DFT results

Crystal & Symmetry & Case & Method & Result & experimental value \\
\hline
RuB & P-6m2 & -1.6% uniaxial strain along [11-20] & DFT (r2SCAN) & average DOS within approximately ±0.2 eV of the Fermi level 0.255 states/eV per atom; mean magnitude of the group velocity on the Fermi surface 7.108 10⁵ m/s; E(ε) − E(0) 4.113 meV per atom; axial stress under uniaxial loading (tensile positive) -8.214 GPa & - \\
MgAu2Ga & Fm-3m & - & DFT-PBEsol & average DOS within approximately ±0.2 eV of the Fermi level 0.282 states/eV per atom; Voigt–Reuss–Hill shear modulus 14.46 GPa; aggregate Young's modulus Y (VRH) 41.47 GPa; c$_{11}$ 108.3 GPa; c$_{12}$ 103.5 GPa; c$_{44}$ 37.29 GPa & - \\
CaAgTe$_{2}$ & P4/mmm, #123 & in the CaAgSe$_{2}$ lattice & r²SCAN-L & average DOS within approximately ±0.2 eV of the Fermi level 0.405 states/eV per atom; mean magnitude of the group velocity on the Fermi surface 5.899 10⁵ m/s & - \\
SnTe & P6$_{3}$/mmc, #194 & - & DFT (r2SCAN) & average DOS within approximately ±0.2 eV of the Fermi level 0.148 states/eV per atom; Voigt–Reuss–Hill shear modulus 20.68 GPa; aggregate Young's modulus Y (VRH) 52.98 GPa; c$_{11}$ 52.25 GPa; c$_{12}$ 24.66 GPa; c$_{13}$ 36.12 GPa & SnTe (Fm-3m): shear modulus = 20.8 GPa (isotropic average of measured elastic constants), Young's modulus = 51.2 GPa (ultrasonic pulse echo) \\